{"formula": "t-sodium thiophosphate", "xc": "LAK", "unit-cell parameter a [Å]": 6.915, "unit-cell edge length c [Å]": 7.107, "experimental value": "a = 6.952, c = 7.076 Å (tetragonal, diffraction)"}
{"formula": "Pb4FeSb6S14", "sg": "P21/c", "xc": "vdW-DF3-opt2", "unit-cell parameter a [Å]": 3.887, "unit cell dimension b [Å]": 19.152, "unit-cell edge length c [Å]": 15.624, "angle between the a and c axes [°]": 90.54}
{"formula": "zircon dysprosium vanadate", "case": "based on the r2SCAN crystal structure", "xc": "TASK", "remark": "4f levels left out", "calculated smallest direct gap [eV]": 3.83, "experimental value": "band gap = 3.72 eV (powder, diffuse reflectance)"}
{"formula": "TmFeO3", "sg": "Pnma", "xc": "RPBE", "remark": "of the electrons alone, at long wavelengths", "RI": 3.18, "birefringence": 0.186}